formula, symmetry, system, functional, remark, result, observed
rock-salt AsLa, -, -0.5% isotropic strain within the (110) plane, PBE+D4, doubtful, density of states within about 0.2 eV of the Fermi level 0.116 states/eV per atom, -
Nd2O2Se, P-3m1, -2% isotropic strain within the (0001) plane, DFT (PBE), doubtful, density of states within about 0.2 eV of the Fermi level 2.278 states/eV per atom; energy relative to the unstrained cell 9.991 meV/atom, -
CeZr, R-3m, -, DFT (PBEsol), -, density of states within about 0.2 eV of the Fermi level 2.332 states/eV per atom; mean Fermi velocity 2.745 10⁵ m/s, -
HfTa3Si4, Pmm2, -, DFT (PBEsol), -, density of states within about 0.2 eV of the Fermi level 0.455 states/eV per atom, -
MoSnS2Se2, P3m1, -, rev-vdW-DF2, -, density of states within about 0.2 eV of the Fermi level 0.275 states/eV per atom, -
Cs3Rb, Fm-3m, -, DFT (r2SCAN), -, density of states within about 0.2 eV of the Fermi level 0.991 states/eV per atom; mean Fermi velocity 4.707 10⁵ m/s, -
PbSe2Zn, R-3m, -, DFT (r2SCAN), doubtful, density of states within about 0.2 eV of the Fermi level 0.027 states/eV per atom, -
Cu, -, under 1.5 GPa pressure, LAK, -, density of states within about 0.2 eV of the Fermi level 0.288 states/eV per atom; mean Fermi velocity 11.48 10⁵ m/s, -
CaCu5-type Co5La, P6/mmm, +0.5% [1-100] uniaxial strain, DFT (PBEsol), -, "density of states within about 0.2 eV of the Fermi level 1.577 states/eV per atom; spin polarisation near the Fermi level -79.35 %; largest spin moment on one atom 1.489 μB; energy relative to the unstrained cell 0.098 meV/atom; uniaxial stress, positive in tension 0.467 GPa", "unstrained Co5La (P6/mmm): ordered moment 1.6 μB (for Co, 293 K, time-of-flight neutron powder diffraction)"
AuBiH4, Cmmm, -, DFT-LDA, -, density of states within about 0.2 eV of the Fermi level 0.260 states/eV per atom, -
S2WZr, Pmm2, -, GFN1-xTB (tight binding), doubtful: it relaxed to a cell whose proportions differ from the given one's by over 8%, density of states within about 0.2 eV of the Fermi level 0.830 states/eV per atom; mean Fermi velocity 2.165 10⁵ m/s, -
AgLi3, Fm-3m, -, r2SCAN+D3(BJ), -, density of states within about 0.2 eV of the Fermi level 0.340 states/eV per atom; mean Fermi velocity 8.201 10⁵ m/s; shear modulus (Hill average) 8.14 GPa; Young's modulus (Hill average) 22.30 GPa; elastic constant C11 30.21 GPa; elastic constant C12 27.55 GPa, -
BiCuLi2, Fm-3m, -, vdW-DF-cx, -, density of states within about 0.2 eV of the Fermi level 0.333 states/eV per atom; mean Fermi velocity 7.261 10⁵ m/s, -
Ge2NiPd, Pmn2_1, -, DFT (PBEsol), -, density of states within about 0.2 eV of the Fermi level 0.273 states/eV per atom, -
LaScSn, I4/mmm, -, DFT (PBE), -, density of states within about 0.2 eV of the Fermi level 1.478 states/eV per atom, -
Ba2O6RuSn, Fm-3m, -, DFT (PBEsol), -, density of states within about 0.2 eV of the Fermi level 0.449 states/eV per atom; spin polarisation near the Fermi level -89.57 %; largest spin moment on one atom 1.400 μB, -
Sc2SnZn, P4/mmm, same cell size and shape as Sc2ZnPb, DFT (PBEsol), -, density of states within about 0.2 eV of the Fermi level 0.611 states/eV per atom; mean Fermi velocity 3.186 10⁵ m/s, -
CCd3Te, Pmmm, -, DFT-LDA, -, density of states within about 0.2 eV of the Fermi level 0.242 states/eV per atom, -
Al2Cu, P-3m1, -1.2% isotropic strain within the (0001) plane, RPBE, -, density of states within about 0.2 eV of the Fermi level 0.223 states/eV per atom; mean Fermi velocity 10.86 10⁵ m/s, -
Li2RhAl, F-43m, +2.4% uniaxial strain along [110], DFT (PBE), -, density of states within about 0.2 eV of the Fermi level 0.337 states/eV per atom; mean Fermi velocity 7.653 10⁵ m/s, -
Cu3Sb, Pmmn, same cell size and shape as Ni3Sb, DFT (PBEsol), -, density of states within about 0.2 eV of the Fermi level 0.152 states/eV per atom, -
HfVB2, Pmn21, -, DFT (PBE), -, density of states within about 0.2 eV of the Fermi level 0.412 states/eV per atom, -
MoNbS2Se2, -, two-dimensional structure, GFN1-xTB (tight binding), -, density of states within about 0.2 eV of the Fermi level 0.726 states/eV per atom, -
PdPt3Si4, Pm, +1.5% [100] uniaxial strain, DFT (r2SCAN), -, "density of states within about 0.2 eV of the Fermi level 0.235 states/eV per atom; energy relative to the unstrained cell 1.863 meV/atom; uniaxial stress, positive in tension 2.582 GPa", -
PbCdSeTe, R3m, on the lattice of HgCdSeTe, DFT (PBEsol), -, density of states within about 0.2 eV of the Fermi level 0.102 states/eV per atom, -
Ge3S4Se2, P-3m1, -, optB88-vdW, -, density of states within about 0.2 eV of the Fermi level 0.157 states/eV per atom, -
Ba2BiO6Ta, P4/mmm, under 16 GPa pressure, SCAN, -, density of states within about 0.2 eV of the Fermi level 0.112 states/eV per atom, -
GaIn2SeTe2, P3m1, "-4.5% (0001) biaxial strain, out-of-plane dimension fixed", DFT (PBEsol), -, "density of states within about 0.2 eV of the Fermi level 0.385 states/eV per atom; mean in-plane stress, positive in tension -6.228 GPa", -
AuBiSe2, P3m1, at 2 GPa, PBE+D3(BJ), -, density of states within about 0.2 eV of the Fermi level 0.276 states/eV per atom, -
FeCoPt3Ni3, Pmm2, -, PW91, -, density of states within about 0.2 eV of the Fermi level 1.211 states/eV per atom; spin polarisation near the Fermi level -68.93 %; largest spin moment on one atom 3.077 μB, -
β′-AgZn, -, -, r2SCAN+D3(BJ), -, density of states within about 0.2 eV of the Fermi level 0.230 states/eV per atom; mean Fermi velocity 14.75 10⁵ m/s, -
V3Sn, P63/mmc, on the lattice of Ti3Sn, PW91, -, density of states within about 0.2 eV of the Fermi level 1.430 states/eV per atom, -